{"compound": "CsCl-type PdAl", "method": "rSCAN", "density of states within about 0.2 eV of the Fermi energy [states/eV per atom]": 0.299, "average vF [10⁵ m/s]": 10.47}
{"compound": "Mo6PbSe4S4", "space_group": "P-1", "system": "-0.5% biaxial strain in the (001) plane", "method": "PBE", "strain energy [meV per atom]": 0.510, "average in-plane stress (tensile positive) [GPa]": -0.498}
{"compound": "NbMnGe", "space_group": "#189", "experiment": "volume = 14.94 Å³/atom (diffraction)", "method": "MACE-MPA-0 (machine-learned potential)", "V/N [Å3/atom]": 15.0}
{"compound": "CoNiCu2", "space_group": "#99", "method": "SCAN", "net magnetization [μB/atom]": 0.58}